{"formula": "trirutile-type MgBi2O6", "xc": "HISS", "theoretical largest eigenvalue gap in the neighborhood of the Fermi level [eV]": 2.319, "theoretical E_gap (HOMO-LUMO) [eV]": 2.319, "experiment": "band gap = 1.8 eV (powder, optical band gap)"}
{"formula": "SrNiTeO6", "sg": "P312", "xc": "r²SCANh", "theoretical largest eigenvalue gap in the neighborhood of the Fermi level [eV]": 2.745, "theoretical E_gap (HOMO-LUMO) [eV]": 2.745}
{"formula": "Hf2TiSe6", "case": "2D form", "xc": "HSE06 hybrid DFT", "theoretical largest eigenvalue gap in the neighborhood of the Fermi level [eV]": 0.952, "theoretical E_gap (HOMO-LUMO) [eV]": 0.952}
{"formula": "monoclinic ordered Cd0.6Zn0.4S", "sg": "C2, monoclinic", "case": "P_S (site 2 of 3), 10% P doping", "xc": "DD-r²SCANH", "remark": "doubtful: the moment doesn't fit the electron count, so bands are partly filled on this k-mesh", "theoretical largest eigenvalue gap in the neighborhood of the Fermi level [eV]": 1.948, "theoretical E_gap (HOMO-LUMO) [eV]": 0.000, "total spin moment ms of the cell [Bohr magnetons]": 0.500, "largest atomic spin magnetic moment [Bohr magnetons]": 0.126}
{"formula": "2H-SiC", "sg": "P6_3mc, hexagonal", "case": "Zn_Si, 1 of 18 replaced", "xc": "HSE06 hybrid DFT", "theoretical largest eigenvalue gap in the neighborhood of the Fermi level [eV]": 2.716, "theoretical E_gap (HOMO-LUMO) [eV]": 0.000, "experiment": "undoped SiC (2H, P63mc): band gap = 3.2 eV"}
{"formula": "trigonal Cd5HgSe6", "sg": "P31m, trigonal", "xc": "HSE06 hybrid DFT", "theoretical largest eigenvalue gap in the neighborhood of the Fermi level [eV]": 1.304, "theoretical E_gap (HOMO-LUMO) [eV]": 1.304}
{"formula": "monoclinic SrAl4O7", "sg": "C2/c, monoclinic", "xc": "DD-r²SCANH", "theoretical largest eigenvalue gap in the neighborhood of the Fermi level [eV]": 7.747, "theoretical E_gap (HOMO-LUMO) [eV]": 7.747, "experiment": "SrAl4O7 (C2/c): optical gap = 5.11 eV (powder, doped with 15% Dy3+, combustion synthesis, UV absorption)"}
{"formula": "orthorhombic LaGaOS2", "sg": "Pbcm, orthorhombic", "case": "As_O, 1 of 8 replaced", "xc": "HSE06 hybrid DFT", "theoretical largest eigenvalue gap in the neighborhood of the Fermi level [eV]": 1.545, "theoretical E_gap (HOMO-LUMO) [eV]": 1.121, "total spin moment ms of the cell [Bohr magnetons]": 1, "largest atomic spin magnetic moment [Bohr magnetons]": 0.313, "experiment": "undoped LaGaOS2 (Pbcm): band gap = 3.0 eV (diffuse reflectance)"}
{"formula": "Sb6SeTe8", "case": "2D form", "xc": "HSE06 hybrid DFT", "theoretical largest eigenvalue gap in the neighborhood of the Fermi level [eV]": 0.981, "theoretical E_gap (HOMO-LUMO) [eV]": 0.981}
{"formula": "hexagonal BeO", "sg": "P6_3/m, hexagonal", "case": "V_O⁰, simulation box of 36 atoms", "xc": "HSE06 hybrid DFT", "theoretical largest eigenvalue gap in the neighborhood of the Fermi level [eV]": 5.083, "theoretical E_gap (HOMO-LUMO) [eV]": 5.083, "experiment": "undoped BeO (wurtzite, P63mc): band gap = 10.6 eV"}
{"formula": "monoclinic In2Ga3PAs4", "sg": "Cm, monoclinic", "case": "Al_In (next to 3 As and 1 P), 1 of 6 replaced", "xc": "HISS", "theoretical largest eigenvalue gap in the neighborhood of the Fermi level [eV]": 1.533, "theoretical E_gap (HOMO-LUMO) [eV]": 1.533}
{"formula": "monoclinic BaScAuSe3", "sg": "P2_1/m, monoclinic", "xc": "PBE0", "theoretical largest eigenvalue gap in the neighborhood of the Fermi level [eV]": 1.572, "theoretical E_gap (HOMO-LUMO) [eV]": 1.572}